KGeAsCl2 (P-6m2), at 3 GPa
functional: MACE-MPA-0 (machine-learned potential)
atomic volume: 27.2 Å^3/atom

B-V2O5 (C2/c)
functional: MACE-MPA-0 (machine-learned potential)
atomic volume: 10.9 Å^3/atom
experiment: V2O5 (Pmmn): volume 12.91 Å³/atom (diffraction)

Cd6ZnSTe6 (Cm, no. 8), (100) in-plane biaxial strain of +1%
functional: PBEsol
atomic volume: 32.1 Å^3/atom

HfZr6TiN8 (P2/m)
functional: r2SCAN
atomic volume: 11.7 Å^3/atom

W4SSe7 (P3m1)
functional: rev-vdW-DF2
atomic volume: 20.3 Å^3/atom

LuBa2Cu3O6 (P4/mmm, no. 123), (110) in-plane biaxial strain of -1%
functional: r2SCAN
atomic volume: 14.3 Å^3/atom
experiment: unstrained LuBa2Cu3O6 (P4/mmm): volume 14.55 Å³/atom (diffraction)

SnSi3 (Fmm2), +2% uniaxial strain along [001]
functional: GFN1-xTB (tight binding)
atomic volume: 25.6 Å^3/atom

face-centered cubic gold
functional: EAM (force field)
atomic volume: 17.0 Å^3/atom
experiment: volume 16.96 Å³/atom (diffraction)

InGa7P5As3 (Cm, no. 8), ε_[010] = +1%, uniaxial
functional: GFN1-xTB (tight binding)
atomic volume: 23.3 Å^3/atom

Ti2CuAl (P4/mmm)
functional: MACE-MPA-0 (machine-learned potential)
atomic volume: 15.1 Å^3/atom

anatase TiO2 (I41/amd), +1.6% biaxial strain in the (100) plane
functional: CHGNet 0.3.0 (machine-learned potential)
atomic volume: 11.9 Å^3/atom
experiment: unstrained TiO2 (I41/amd): volume 12.01 Å³/atom (diffraction)

CoAgNi (P3m1), -2.25% uniaxial strain along [0001]
functional: EAM (force field)
atomic volume: 13.3 Å^3/atom

Ni3Au (R-3m, no. 166)
functional: PBEsol
atomic volume: 12.4 Å^3/atom

Co3PtNi8 (C2/m, no. 12)
functional: MACE-MPA-0 (machine-learned potential)
atomic volume: 11.4 Å^3/atom

ordered Sn0.5Ge0.5 (Pmna, no. 53), (001) in-plane biaxial strain of +0.5%
functional: rSCAN
atomic volume: 29.0 Å^3/atom

Cs2Tl2I3Cl3 (R3m, no. 160), (0001) in-plane biaxial strain of +0.5%
functional: SevenNet-l3i5 (machine-learned potential)
atomic volume: 43.4 Å^3/atom

ordered Ga0.8Al0.2Sb (I-4m2, no. 119)
functional: PBE
atomic volume: 30.0 Å^3/atom

SnZn3O4 (P3m1, no. 156)
functional: SevenNet-0 (machine-learned potential)
atomic volume: 13.9 Å^3/atom

ZrNiSi2 (Pmn2_1, no. 31), (001) in-plane biaxial strain of -0.5%
functional: MACE-MPA-0 (machine-learned potential)
atomic volume: 14.2 Å^3/atom

MgCdNF (P3m1, no. 156)
functional: PBE
atomic volume: 16.2 Å^3/atom

Hf2ZrTiO8 (P-42m, no. 111), (001) in-plane biaxial strain of +1.2%
functional: r2SCAN
atomic volume: 10.9 Å^3/atom

YAl2Ge2 (P-3m1, no. 164)
functional: PET-MAD-S 1.6 (machine-learned potential)
atomic volume: 20.7 Å^3/atom
experiment: volume 20.52 Å³/atom (diffraction)

MnFe2PtNi8 (P4mm, no. 99)
functional: PET-OMat-S (machine-learned potential)
atomic volume: 11.5 Å^3/atom

NiAl2 (I4/mmm, no. 139)
functional: EAM (force field)
atomic volume: 15.4 Å^3/atom

Nd2ZnTiO6 (P4/mmm, no. 123)
functional: PBEsol
atomic volume: 11.6 Å^3/atom

Y2GeSiO7 (Cm), -0.5% uniaxial strain along [001]
functional: SevenNet-l3i5+D3(BJ) (machine-learned potential)
atomic volume: 13.7 Å^3/atom

TlAsF6 (R-3)
functional: PBEsol
atomic volume: 15.4 Å^3/atom

InGaPAs (R3m, no. 160)
functional: revPBE
atomic volume: 25.7 Å^3/atom

Pt3Pd5 (Cmm2, no. 35)
functional: MACE-MPA-0 (machine-learned potential)
atomic volume: 15.5 Å^3/atom

PbCdSTe (P4/mmm, no. 123), at 0.5 gigapascals
functional: PBE
atomic volume: 28.3 Å^3/atom

TiIn3O6 (R3, no. 146)
functional: PBEsol
atomic volume: 12.3 Å^3/atom

diamond-cubic germanium (Fd-3m, no. 227)
functional: PBEsol
atomic volume: 23.0 Å^3/atom
experiment: volume 22.63 Å³/atom (diffraction)